First-principles data

We ran HSE06 on trirutile-type NiTa2O6 and found that its calculated largest energy gap near the Fermi level is 4.447 eV, its calculated energy gap between occupied and unoccupied states is 4.447 eV and its maximum spin magnetic moment on a single atom is 1.760 μB. In experiments on it, the ordered moment is 1.6 μB (for Ni, 1.5 K, neutron powder diffraction).
When a neutral K-site vacancy in tetragonal KIn2ClBr2 (I4/mmm) (cell size N_atoms = 30) is calculated with vdW-DF, the calculated largest energy gap near the Fermi level is 1.931 eV and the calculated energy gap between occupied and unoccupied states is 0.000 eV.
When a neutral As-on-In antisite defect (site 3 of 4) in orthorhombic ordered In0.8Al0.2P0.4As0.6 (Imm2) (cell size N_atoms = 30) is calculated with RS-DDH, the calculated largest energy gap near the Fermi level is 0.774 eV and the calculated energy gap between occupied and unoccupied states is 0.774 eV.
We ran r²SCAN+D3(BJ)-ATM on a Te-on-Nb substitution in monoclinic Ba2LaNbO6 (C2/m) (1 out of 4) and found that its calculated largest energy gap near the Fermi level is 2.382 eV and its calculated energy gap between occupied and unoccupied states is 0.000 eV.
When an Au-on-As substitution in tetragonal CdAs2 (I4122) (1 out of 16) is calculated with HSE06, the calculated largest energy gap near the Fermi level is 0.843 eV and the calculated energy gap between occupied and unoccupied states is 0.843 eV. In experiments on undoped CdAs2 (tetragonal, I4122), the band gap is 1.0 eV.
When triclinic CuFeBr3I (P1) is calculated with r²SCAN+rVV10, the calculated largest energy gap near the Fermi level is 0.842 eV and the calculated energy gap between occupied and unoccupied states is 0.842 eV.
We ran r2SCAN on an Al-on-Ge substitution in monoclinic Sc2GeTe4 (C2/m) (1 out of 5) and found that its calculated largest energy gap near the Fermi level is 0.749 eV and its calculated energy gap between occupied and unoccupied states is 0.000 eV.
We ran HSE06 on RhBO3 (R-3c) and found that its calculated largest energy gap near the Fermi level is 3.150 eV and its calculated energy gap between occupied and unoccupied states is 3.150 eV.